We ran DFT (PBE) on Ni3PtCo2Fe2 (Pmm2) and found that its calculated band gap is 0.0 eV.

When Er2Eu3Ga3 (P63/mcm) is calculated with PBE+U, the lattice parameter a is 9.051 Å and the c lattice constant is 6.617 Å.

We ran SevenNet-0 (machine-learned potential) on ZrCe2S6 (P-3m1) (remark: without LO-TO splitting) and found that its highest optical phonon frequency at Γ is 263 1/cm.

We ran DFT-LDA on rock-salt LiCl (under an applied pressure of 12 GPa) and found that its reciprocal of the direction-averaged inverse hole effective mass is 0.989 m_e.

When 2H-WSe2 (P63/mmc) (-1% biaxial strain in the (0001) plane) is calculated with GFN1-xTB (tight binding), the E_strain is 2.411 meV/atom and the average in-plane normal stress (+ tensile, − compressive) is -2.103 GPa.

We ran rSCAN on a two-dimensional (2D) nanosheet of Sn2ZrHfTe8 (biaxial strain ε∥ = +1.5%) and found that its DOS near EF (about ±0.2 eV) is 0.221 states/eV per atom.

When GeSi2O6 (C222) ((001) in-plane biaxial strain of -2.25%) is calculated with SevenNet-0 (machine-learned potential), the mean atomic volume is 15 Å3/atom.

We ran SevenNet-0 (machine-learned potential) on ZnPtTi4 (C2/m) and found that its minimum optical phonon frequency ω_min at the Γ point (imaginary modes negative) is 25.67 1/cm.

We ran r2SCAN meta-GGA on Hf4Sn2SiGeO16 (P-4m2) (+1.6% uniaxial strain along [110], other dimensions held) (remark: doubtful) and found that its E_strain is 2.222 meV/atom.

We ran MACE-MPA-0 (machine-learned potential) on AlIn2ScO6 (Cm) and found that its VRH shear modulus G is 45.97 GPa, its Young's modulus (Voigt–Reuss–Hill average) is 122.3 GPa, its Poisson's ratio (Voigt–Reuss–Hill average) is 0.330, its polycrystalline longitudinal elastic wave velocity vl is 5.993 km/s, its aggregate shear-wave velocity VS is 3.017 km/s and its Debye temperature from elastic constants is 427.6 K.

When YFeAsS (P4/nmm) ((110)-layered antiferromagnetic order) is calculated with SCAN, the total magnetic moment per atom is 0.0 μ_B/atom.

We ran DFT (PBE) on GaIn5Sb6 (C2/m) and found that its formation enthalpy is 0.0 eV/atom.

When CsAgF3 (I4/mcm) (+2.4% biaxial strain in the (001) plane) is calculated with WC, the mean atomic volume is 18 Å3/atom. When unstrained CsAgF3 (I4/mcm) is measured, the volume is 17.94 Å³/atom (diffraction).

We ran PET-OMAD-S (machine-learned potential) on Na6PBi (P-6m2) and found that its minimum optical phonon frequency ω_min at the Γ point (imaginary modes negative) is 55.56 1/cm.

We ran DFT (PBE) on CaWO4 (I41/a) and found that its mean atomic volume is 13 Å3/atom. Measurements on CaWO4 (I41/a) find a volume of 13.04 Å³/atom (298 K, diffraction).

When ordered CoGe0.25Si0.75 (R3) is calculated with MS2 (remark: doubtful: it includes the strain energy of another functional's geometry), the formation enthalpy is -0.4 eV/atom.